Simulation summary

Y2Fe9Al8 (space group R-3m) by DFT (r2SCAN) => volume per atom 14.6 Å3/atom
LaHf₄Zn₈ (space group I4/mmm) by DFT (r2SCAN) => calculated energy band gap 0.00 eV
Cu₃(NH₃)₄Br₄ (space group I4/m) by DFT (r2SCAN) => ΔH_f -0.45 eV/atom
LiBeSb (space group F-43m) by hybrid DFT (HSE06) => calculated energy band gap 1.53 eV
Tl₂GeTe₅ (space group I4/mcm), spin polarization neglected by r²SCAN+rVV10 => ΔH_f -0.18 eV/atom
Tl₂MnS₆ (space group R3̄) by DFT (r2SCAN) => max. atomic moment 2.86 μB, spontaneous magnetization 0.00 T, energy gain of the FM state over the most stable alternative spin configuration -70.9 meV per magnetic atom
NaCa₄Ge₃ (space group I4/mcm) by DFT (r2SCAN) => ΔH_f -0.61 eV/atom
HfW₄C₅ (space group P6₃/mmc) by DFT (r2SCAN) => ΔH_f -0.16 eV/atom
NbBS (space group P-3m1) by r²SCAN+rVV10 => density 5.33 g/cm^3, decomposition energy ΔE_d (compound minus competing phases) -25 meV per atom, energy of cohesion 6.44 eV/atom, electronic DOS g(E_F) 0.20 per eV per atom
CdI2-type CoBr₂, bands: r2scan by constrained RPA (on r²SCAN's bands without spin) => U_cRPA (frontier d bands) 4.4 eV, constrained-RPA Hund's rule coupling in the frontier d manifold 0.55 eV, U/W (cRPA, frontier d bands) 2.13, ion-to-ion electron-transfer cost over the orbitals' spread due to hopping 5.50
MgV₃(BO₃)₂(CO₃)₂ (space group P1̄) by DFT (r2SCAN) => max. atomic moment 1.98 μB, spontaneous magnetization 0.44 T, spin polarization ratio at the Fermi energy (absolute value) 100 %, energy gain of the FM state over the most stable alternative spin configuration 2 meV per magnetic atom
FrCaI3 (space group P63/mmc) by r²SCAN+rVV10 => density 4.66 g/cm^3, decomposition energy ΔE_d (compound minus competing phases) 13 meV per atom
Na₃Mg₂PBr₄ (space group R3̄m) by r²SCAN+rVV10 => net magnetization 0.00 μ_B/atom
RuClF4 (space group C2/m) by r²SCAN+rVV10 => net magnetization 0.00 μ_B/atom
monoclinic BiMnO₃ (space group C2/c) by r²SCAN+U+rVV10 => max. atomic moment 3.41 μB, spontaneous magnetization 0.76 T, energy gain of the FM state over the most stable alternative spin configuration 31 meV per magnetic atom; vs experimental value: saturation moment per atom = 0.72 μB (monoclinic distorted perovskite, ceramic, 5 K, magnetometry); BiMnO3 (monoclinic perovskite, C2): ordered moment = 3.2 μB (for Mn, 20 K, neutron powder diffraction)
nevskite (BiSe) by DFT (PBE) => density 7.45 g/cm^3, decomposition energy ΔE_d (compound minus competing phases) 5 meV per atom, energy of cohesion 2.90 eV/atom, electronic DOS g(E_F) 0.06 per eV per atom; vs experimental value: density = 7.98 g/cm³